- MnInO3 (manganese indium oxide) (space group R3m): CHGNet 0.3.0 (machine-learned potential) (remark: not the ground state) incompressibility 137 GPa
- Li-Ni-Tl compound LiNi2Tl (space group P6_3/mmc): SevenNet-l3i5 (machine-learned potential) incompressibility 77 GPa
- LaInSc2O6 (lanthanum indium scandium oxide) (space group R3): MACE-MPA-0 (machine-learned potential) incompressibility 123 GPa
- CsBiO2 (cesium bismuth oxide) (space group R-3m): PBE+D3(BJ) incompressibility 69 GPa
- bct In: DFT (PBE) incompressibility 35 GPa; vs measured: bulk modulus = 41.1 GPa (300 K)
- Ca2ZnBi2 (space group Ibam): PET-MAD-S 1.6 (machine-learned potential) incompressibility 36 GPa
- 2H beta-GaSe: PBE+D3(BJ) incompressibility 31 GPa; vs measured: GaSe (P-6m2): bulk modulus = 28.6 GPa (the Reuss average, which is a lower bound, from measured elastic constants)
- wurtzite CdS (space group P6_3mc): DFT (PBEsol) incompressibility 62 GPa; vs measured: bulk modulus = 62 GPa
- Ga2AlAs3 (space group I-4m2): GFN1-xTB (tight binding) incompressibility 59 GPa
- MgCdSSe (space group Pmm2): PET-OMat-S (machine-learned potential) incompressibility 49 GPa
- YLuO3 (yttrium lutetium oxide) (space group P3m1): MACE-MPA-0 (machine-learned potential) incompressibility 155 GPa
- rock-salt ZnS (space group Fm-3m): PET-OMAD-S (machine-learned potential) incompressibility 88 GPa; vs measured: bulk modulus = 103.6 GPa (6-coordinate, high-pressure phase)
- GaP (space group P63mc), on the lattice of InP: GFN1-xTB (tight binding) incompressibility 29 GPa; vs measured: unstrained GaP (zincblende, F-43m): bulk modulus = 87.4 GPa (EXAFS)
- Co (space group Fm-3m): DFT (r2SCAN) incompressibility 214 GPa; vs measured: bulk modulus = 187 GPa (fcc)
- Cu3Au-type TiPt3: DFT (PBEsol) incompressibility 268 GPa
- Fe-Pt-Ni compound Fe3Pt2Ni3 (space group P4mm): EAM (force field) incompressibility 184 GPa